Computed values

When HgZnSTe in R3m (+1.5% axial strain in the [11-20] direction) is calculated with DFT (PBE), the volume is 28 Å³ per atom. We ran PET-OMat-S (machine-learned potential) on PtNiSi3 in P3m1 and found that its volume is 15 Å³ per atom. When NaLaTi2O6 in P4/mmm is calculated with DFT (PBEsol), the volume is 12 Å³ per atom. When Ga6P4SbAs in Cm is calculated with r2SCAN meta-GGA, the volume is 22 Å³ per atom. When aluminum nitride ((10-10) biaxial strain, ε = -1%) is calculated with PW91, the volume is 11 Å³ per atom. Experiment gives unstrained AlN (P63mc) a volume of 10.43 Å³/atom (diffraction). We ran DFT (PBE) on NiAs-type MoN in P63/mmc (-3% uniaxial strain along [0001]) and found that its volume is 10 Å³ per atom. When unstrained MoN (P63mc) is measured, the volume is 10.01 Å³/atom (diffraction). When H3ScO3 in P21/c is calculated with PET-OMat-S+D3(BJ) (machine-learned potential), the volume is 9 Å³ per atom. We ran DFT (PBE) on AgAuCu3Al5 in Cm ((100) biaxial strain, ε = -2%) and found that its volume is 15 Å³ per atom. We ran PET-OMat-S (machine-learned potential) on Ru4GeSi3 in R3 ((11-20) biaxial strain, ε = +4.5%) and found that its volume is 14 Å³ per atom. We ran DFT (PBEsol) on wurtzite boron phosphide and found that its volume is 12 Å³ per atom. Experiment gives BP (F-43m) a volume of 11.68 Å³/atom (diffraction). We ran PET-OMat-S (machine-learned potential) on Mn2SnS4 in Cmmm ((001) biaxial strain, ε = -1.2%) and found that its volume is 20 Å³ per atom. We ran GFN1-xTB (tight binding) on SnSi4C5 in R3m ((0001) biaxial strain, ε = +1%) and found that its volume is 12 Å³ per atom. When wurtzite cadmium(II) oxide in P6_3mc is calculated with r2SCAN meta-GGA, the volume is 16 Å³ per atom. When CdO (Fm-3m) is measured, the volume is 12.95 Å³/atom (diffraction). When Dy6Co2In in Immm is calculated with DFT (PBE), the volume is 25 Å³ per atom. We ran DFT (PBEsol) on Ga7As3Sb4 in Cm and found that its volume is 26 Å³ per atom. When magnesium sulphate in Pnma is calculated with DFT (PBEsol), the volume is 11 Å³ per atom. Measurements on it find a volume of 11.35 Å³/atom (293 K, diffraction).